Simulation summary

According to PBEsol, Sn₄MgS₅ in R3̄m has a calculated energy band gap of 0.0 eV. At the PBEsol level, PbF₄ (lead(IV) fluoride) in I4₁/amd (remark: without LO-TO splitting) shows a maximum zone-center phonon frequency (no LO-TO splitting) of 494 cm-1. According to r2SCAN-L, ordered W₀.₅Mo₀.₅O₂ in Cmmm has a calculated energy band gap of 0.0 eV. As measured, ZrO2 (P42/nmc) has a volume of 11.13 Å³/atom (diffraction). At the r2SCAN level, ZrO₂ (zirconium oxide) in P4₂/nmc shows a mean atomic volume of 11 Å3/atom. At the r2SCAN+D3(BJ) level, NaBrF₂ in P6₃/mmc shows an ε_s of 6. Experiment gives PbO2 (β, tetragonal, P42/mnm) a formation enthalpy of -276.6 kJ/mol (298 K). According to SevenNet-l3i5 (machine-learned potential), PbO₂ (lead(IV) oxide) in Pnma has a formation energy of -0.8 eV/atom. According to HSE06, HfV₂C in Cmmm (in the HfTi₂C lattice) has a calculated energy band gap of 0.0 eV. At the r2SCAN level, Sn₂Be₂SSe₃ in P3m1 (remark: doubtful: the gap is so narrow that the bands may be inverted) shows a direction-averaged hole mass m_h (harmonic mean) of 0.664 m_0. According to PET-OMat-S (machine-learned potential), NbPd₂ in I4/mmm (remark: without LO-TO splitting) has a maximum zone-center phonon frequency (no LO-TO splitting) of 199 cm-1. According to BLYP, TaPd₃ in R3̄m has a density of states N(E) averaged over approximately E_F ± 0.4 eV of 1.373 states/eV per atom. According to r2SCAN, Sc₂LaAl₉ in R3̄m has a calculated energy band gap of 0.0 eV. At the r2SCAN+SOC level, Hf8Ir2AgAu in I4/mmm shows a density of states N(E) averaged over approximately E_F ± 0.4 eV of 0.541 states/eV per atom. At the HSE06 level, Zn2SSe in R3m shows a calculated energy band gap of 2.6 eV. According to r2SCAN, CsNaMg₂AsP in Imm2 has an ε_s of 12. At the PET-MAD-S 1.6 (machine-learned potential) level, Al5AsSb4 in R3m (-1.6% biaxial strain in the (0001) plane) shows an average κ_L at 300 K of 30.55 W m⁻¹ K⁻¹, a lattice thermal conductivity κ_⊥ (normal to c) at 300 K of 33.12 W m⁻¹ K⁻¹ and an isotropic average of the lattice thermal conductivity tensor at 300 K in the absence of isotopic disorder of 31.08 W m⁻¹ K⁻¹. At the MACE-MPA-0 (machine-learned potential) level, ScZrRu2 in P4/mmm shows a mean atomic volume of 17 Å3/atom.